Computed values

When In4Al2NP5 (space group Pm) is calculated with PBEsol, the calculated energy band gap is 0.00 eV. We ran r2SCAN+D3(BJ)-ATM on CuCdAlS3 (space group Cm) (remark: doubtful) and found that its directional harmonic mean hole mass ⟨1/mh*⟩⁻¹ is 0.997 m_0. We ran rMS-RPBEl on trigonal KGaPH (space group P3m1) (remark: doubtful) and found that its directional harmonic mean hole mass ⟨1/mh*⟩⁻¹ is 0.263 m_0. We ran r2SCAN+D3(BJ)-ATM on Ba3SrTaNbO9 (space group P3m1) (remark: doubtful) and found that its directional harmonic mean hole mass ⟨1/mh*⟩⁻¹ is 1.858 m_0. When orthorhombic Mn2RhB2 (space group Cmmm) (strained +3% in shear between [010] and [001]) is calculated with r2SCAN (remark: without LO-TO splitting), the highest optical phonon frequency at Γ is 788 cm^-1. When Ag2HgPbS2TeSe (space group P1) is calculated with MACE-MPA-0 (machine-learned potential), the compression modulus is 40 GPa. When tetragonal ordered AlAs0.8Sb0.2 (space group I-4m2) (-1% [001] uniaxial strain) is calculated with r2SCAN, the volume per atom is 24.0 Å^3/atom. We ran HSE06 on monoclinic La2ScZrP4 (space group P2/m) (same cell size and shape as Y2ScZrP4) and found that its mean density of states in a window of roughly ±0.2 eV centred on EF is 0.193 states/eV per atom. We ran SevenNet-0 (machine-learned potential) on trigonal Ba3NbSn2O9 (space group P-3m1) and found that its modulus of rigidity (Hill average) is 69.73 GPa, its VRH Young's modulus is 171.3 GPa, its C11 is 197.6 GPa, its C12 is 58.81 GPa, its C13 is 60.09 GPa and its C33 is 194.1 GPa. We ran TM on tetragonal ordered ZnGe0.5Si0.5P2 (space group I-42m) and found that its average electron effective mass is 0.20 m_0. When rhombohedral K3TaSeTe3 (space group R3m) is calculated with DD-r2SCANH, the calculated energy band gap is 2.76 eV. When tetragonal Hf2GaSb3 (space group P-4m2) (under 6 GPa) is calculated with LDA, the lowest optical-branch frequency at the BZ center (negative for an imaginary mode) is 85.32 cm^-1. We ran PBEsol on monoclinic InGa2Al3As4Sb2 (space group Cm) (-1.5% [100] uniaxial strain) (remark: without LO-TO splitting) and found that its highest optical phonon frequency at Γ is 356 cm^-1. When triclinic YSc5WO12 (space group P1) ((001) in-plane biaxial strain of -2%) is calculated with r2SCAN, the a-axis lattice constant is 5.938 angstrom, the lattice parameter b is 6.031 angstrom, the c is 6.325 angstrom, the calculated density is 5.261 g/cm3, the mean NN distance is 1.993 angstrom and the min. O–1NN distance is 1.892 angstrom. We ran PET-MAD-S 1.6 (machine-learned potential) on monoclinic Cs5F4Br (space group C2/m) (remark: without LO-TO splitting) and found that its highest optical phonon frequency at Γ is 204 cm^-1. When rhombohedral CdIn2GeO6 (space group R-3) (same cell size and shape as CdIn2SiO6) is calculated with HSE06, the calculated energy band gap is 2.82 eV. When orthorhombic K2PtS2 (space group Cmc2_1) (under 2 GPa) is calculated with evGW0@r2SCAN, the calculated Eg (direct) is 3.519 eV. When monoclinic MgMn3STe3 (space group C2) is calculated with LDA, the volume per atom is 24.6 Å^3/atom. We ran rVV10 on orthorhombic PbZnS2 (space group Pmn2_1) and found that its modulus of rigidity (Hill average) is 10.42 GPa, its VRH Young's modulus is 27.46 GPa and its Hill-averaged Poisson ratio is 0.318. When monoclinic YScLu4Ta2O14 (space group C2/m) is calculated with PBEsol, the volume per atom is 12.4 Å^3/atom. We ran AM05 on trigonal GaBNP (space group P3m1) and found that its mean density of states in a window of roughly ±0.2 eV centred on EF is 0.113 states/eV per atom. When TiCrRu4Ir2 (space group Cmmm) is calculated with HSE06, the calculated energy band gap is 0.00 eV. We ran PBEsol on tetragonal TaGa2Al3 (space group P-4m2) and found that its volume per atom is 16.6 Å^3/atom. When Ge4Sn2S4TeSe (space group Cm) (-1.5% biaxial strain in the (001) plane, other dimensions held) is calculated with r2SCAN (remark: doubtful: it relaxed to a cell whose proportions differ from the given one's by over 8%), the lowest optical-branch frequency at the BZ center (negative for an imaginary mode) is 45.28 cm^-1. When orthorhombic Ba2GeS4 (space group Ama2) is calculated with PBEsol, the static dielectric constant is 11.6. We ran WC on half-Heusler ScNiSb (space group F-43m) and found that its calculated energy band gap is 0.31 eV. Experimentally, ScNiSb (F-43m) has a band gap of 0.38 eV (Arrhenius fit of resistivity). When LiCrO2 (space group P2/c) is calculated with PET-OMat-S (machine-learned potential) (remark: doubtful), the volume per atom is 9.2 Å^3/atom. Experiment gives LiCrO2 (R-3m) a volume of 8.76 Å³/atom (diffraction). When tetragonal ZnSeO4 (space group I4_1/a) is calculated with LDA, the ΔHf is -0.97 eV atom⁻¹. In experiments on ZnSeO4 (phase not stated), the formation enthalpy is -664.73 kJ/mol, or -1.1482 eV/atom (298.15 K, solution calorimetry). When MgLuAu2Zn2 (space group P-3m1) (on the lattice of MgLaAu2Zn2) is calculated with LDA, the mean density of states in a window of roughly ±0.2 eV centred on EF is 0.425 states/eV per atom. When BaB2HfO6 (space group R-3) is calculated with r2SCAN (remark: without LO-TO splitting), the highest optical phonon frequency at Γ is 1263 cm^-1. When orthorhombic CaYIr2Ga (space group Imm2) (strained +3% in shear between [001] and [100]) is calculated with PBEsol, the mean density of states in a window of roughly ±0.2 eV centred on EF is 0.539 states/eV per atom, the strain energy is 2.627 meV per atom and the shear component of the stress tensor is 1.415 GPa. When monoclinic BaSrScNbO6 (space group Cm) is calculated with PBEsol, the calculated energy band gap is 2.95 eV.